MgPd4Zn2Ga (space group No. 123) | r2SCAN meta-GGA | volume per atom: 14.5 A^3/atom
Cu2HgTiS4 (space group I-42m), +2.25% uniaxial strain along [100], other dimensions held | HSE06 hybrid DFT | effective mass of electrons: 0.65 mₑ
OsBi6O12 (space group No. 148) | rev-vdW-DF2 | volume per atom: 15.1 A^3/atom
CrSO4 (space group No. 15) | HSE06 hybrid DFT | largest atomic spin magnetic moment: 3.704 Bohr magnetons | median optical excitation energy: 13.79 eV
Ni3Co4Ag (space group No. 8) | PET-OMat-S (machine-learned potential) | volume per atom: 11.7 A^3/atom
D019 Fe3Ga (space group P63/mmc), +1% uniaxial strain along [0001] | CHGNet 0.3.0 (machine-learned potential) | volume per atom: 12.1 A^3/atom; vs measured: unstrained Fe3Ga (Pm-3m): volume = 12.67 Å³/atom (diffraction)
Hg6S2SeTe3 (space group No. 156), lattice fixed to that of Cd6S2SeTe3 | r2SCAN meta-GGA | average nearest-neighbour interatomic distance: 2.652 angstrom | mean distance d_avg of the 4 nearest atoms from the Hg site: 2.718 angstrom
Re2Ir3Zn (space group No. 123) | r2SCAN meta-GGA | ΔHf: -0.24 eV per atom